Calculated properties

- Mn<sub>7</sub>InN<sub>2</sub> (No. 123): SOGGA (remark: doubtful: it includes the strain energy of another functional's geometry) formation energy -0.29 eV atom⁻¹
- ZnScAlSe<sub>2</sub>Te<sub>2</sub> (No. 5): DFT (r2SCAN) density ρ 4.395 g cm⁻³, mean nearest-neighbour distance 2.515 Å, lattice parameter along the a axis 8.063 Å, b 12.24 Å, c-axis length 5.811 Å, ∠(a, c) of the conventional cell 133.5 degrees
- TaNiGa (No. 216): rSCAN hole effective mass (harmonic mean over directions) 0.214 m_e
- Ba<sub>2</sub>HfOS<sub>3</sub> (No. 71), +1% biaxial strain parallel to (001): DFT-PBEsol computed band gap 1.64 eV
- WSn<sub>4</sub>S<sub>8</sub>Se<sub>2</sub> (No. 156): rev-vdW-DF2 electronic DOS in a window of about ±0.4 eV centered on the Fermi energy 0.183 states/eV per atom
- Hf<sub>6</sub>ZrTiN<sub>2</sub> (No. 123), ordered, space group P4/mmm, 33% unlike pairs: PET-OMat-S (machine-learned potential) atomic volume 18.0 Å³/atom
- La<sub>8</sub>Cu<sub>2</sub>Ag (No. 12), -2.4% biaxial strain parallel to (010): hybrid DFT (HSE06) electronic DOS in a window of about ±0.4 eV centered on the Fermi energy 0.782 states/eV per atom
- Ba<sub>2</sub>VO<sub>3</sub>H (No. 71): Hartree-Fock largest atomic spin magnetic moment 1.921 Bohr magnetons
- SnGeSi<sub>2</sub>O<sub>8</sub> (No. 143): DFT-PBEsol atomic volume 17.9 Å³/atom
- Fe<sub>2</sub>P<sub>2</sub>O<sub>7</sub> (iron(II) diphosphate) (No. 12), under uniaxial strain of -0.5% in the [010] direction: DFT-PBEsol (remark: doubtful: the gap is so narrow that the bands may be inverted) CBM effective mass 8.80 m_e
- HfCr<sub>4</sub>In<sub>3</sub> (No. 123): AM05 net magnetic moment μ 1.27 Bohr magnetons per atom
- TiNi<sub>3</sub>Al<sub>5</sub> (No. 44): SevenNet-l3i5 (machine-learned potential) atomic volume 15.5 Å³/atom
- Y<sub>6</sub>WO<sub>12</sub> (No. 148), under uniaxial strain of +2% in the [0001] direction, other dimensions fixed: HSE12s computed band gap 4.85 eV
- NiGe (P63/mmc): DFT-PBEsol computed band gap 0.00 eV
- RbCaRhF6 (F-43m): PET-MAD-S 1.6 (machine-learned potential) atomic volume 14.0 Å³/atom
- MgKCl<sub>3</sub> (No. 148): hybrid DFT (HSE06) formation energy -2.01 eV atom⁻¹
- CH2ClI (Pna21), at 4 GPa: r²SCAN+D3(BJ) atomic volume 15.6 Å³/atom; vs expt.: CH2ClI (Pna21) at ambient pressure: volume 20.71 Å³/atom (180 K, diffraction)
- Mo2Co3Pt2Ni (I-4m2): HSE12 electronic DOS in a window of about ±0.2 eV centered on the Fermi energy 0.399 states/eV per atom, spin polarisation of the electronic states near the Fermi level 29.31 %, largest atomic spin magnetic moment 2.083 Bohr magnetons
- B2 TiPd (Pm-3m), at 2.5 GPa: DFT-PBEsol electronic DOS in a window of about ±0.2 eV centered on the Fermi energy 1.521 states/eV per atom, average Fermi velocity 3.634 10⁵ m/s
- Sr<sub>2</sub>AgO<sub>2</sub>I (No. 166): SevenNet-l3i5+D3(BJ) (machine-learned potential) atomic volume 24.6 Å³/atom
- B4P3As (Amm2): SevenNet-l3i5 (machine-learned potential) atomic volume 12.3 Å³/atom
- Ag<sub>3</sub>CuAl<sub>4</sub>Te<sub>8</sub> (No. 81): DFT (r2SCAN) computed band gap 1.61 eV
- Y<sub>5</sub>Mo<sub>2</sub>O<sub>12</sub> (No. 12): DFT-PBEsol net magnetic moment μ 0.05 Bohr magnetons per atom
- Fe<sub>2</sub>Pd<sub>3</sub>Ni<sub>3</sub> (No. 6), +1.5% biaxial strain parallel to (001): EAM (force field) E<sub>strained</sub> − E<sub>unstrained</sub> 4.431 meV/atom, avg. in-plane stress (+ = tension) 3.596 GPa